Computed values

We ran PET-OMat-S (machine-learned potential) on KAg3HfSe4 (P-43m) and found that its mean atomic volume is 31 A^3/atom.

Experiment gives TiF2 (Fm-3m) a volume of 11.42 Å³/atom (diffraction). We ran PET-OMat-S+D3(BJ) (machine-learned potential) on TiF2 (R3m, no. 160) and found that its mean atomic volume is 12 A^3/atom.

When InAl3Se4 (P63mc) is calculated with LDA, the mean atomic volume is 25 A^3/atom.

When HgAg2GeTe4 (I-42m, no. 121) is calculated with PET-OMat-S (machine-learned potential), the mean atomic volume is 33 A^3/atom.

We ran PET-MAD-S 1.6+D3(BJ) (machine-learned potential) on BeZnTe2 (Pmn21) (+1.2% uniaxial strain along [001]) and found that its mean atomic volume is 25 A^3/atom.

We ran r2SCAN+SOC on Nb2TaZrN4 (P4mm, no. 99) and found that its mean atomic volume is 11 A^3/atom.

When ordered TaW1.5Mo0.5 (Amm2, no. 38) is calculated with EAM (force field), the mean atomic volume is 16 A^3/atom.

When AlIn3P3Sb (Pm) is calculated with LDA, the mean atomic volume is 25 A^3/atom.

We ran SevenNet-l3i5 (machine-learned potential) on CuBSSe (Cc, no. 9) and found that its mean atomic volume is 16 A^3/atom.

Measurements on ZnSe (F-43m) find a volume of 22.76 Å³/atom (diffraction). When NaCl-type ZnSe is calculated with HSE03, the mean atomic volume is 19 A^3/atom.

When Ru5NiTi (P4/mmm, no. 123) is calculated with HSE12, the mean atomic volume is 14 A^3/atom.

When MgSrO2 (P4/mmm, no. 123) is calculated with MS-B86bl, the mean atomic volume is 14 A^3/atom.

When unstrained TiBaO3 (R3m) is measured, the volume is 12.85 Å³/atom (diffraction). When rhombohedral TiBaO3 (R3m, no. 160) (uniaxially strained by -1.6% along [1-100]) is calculated with rigid-ion Morse (force field), the mean atomic volume is 13 A^3/atom.

We ran PBEsol on Ir3Co2Ti3 (P-62m, no. 189) (uniaxially strained by -2.4% along [0001]) and found that its mean atomic volume is 13 A^3/atom.

We ran PET-OMAD-S+D3(BJ) (machine-learned potential) on ordered ZnSe0.4S0.4Te0.2 (Imm2, no. 44) and found that its mean atomic volume is 21 A^3/atom.

When MgGeN2 (R3m, no. 160) (uniaxially strained by -0.5% along [0001]) is calculated with TPSS, the mean atomic volume is 12 A^3/atom.

When ordered Mg0.25Cd0.75Se0.25S0.25Te0.5 (Pm, no. 6) is calculated with HSE12, the mean atomic volume is 30 A^3/atom.

We ran HSE06 on BeZn4S4Te (R3m) and found that its mean atomic volume is 20 A^3/atom.

When Al3Ga3Sb4As2 (P3m1, no. 156) is calculated with PBEsol, the mean atomic volume is 27 A^3/atom.

We ran PBEsol on Mg8BaAs6 (R-3, no. 148) and found that its mean atomic volume is 23 A^3/atom.

When InCu2Rh (P4/mmm, no. 123) is calculated with PBEsol, the mean atomic volume is 14 A^3/atom.

We ran HSE06 on Ca4Zr3PbO12 (Im-3m) and found that its mean atomic volume is 14 A^3/atom.

When Nb5MoN6 (P-6m2, no. 187) is calculated with r2SCAN+SOC, the mean atomic volume is 11 A^3/atom.

When MoTa2 (Cmcm, no. 63) is calculated with HSE06, the mean atomic volume is 17 A^3/atom.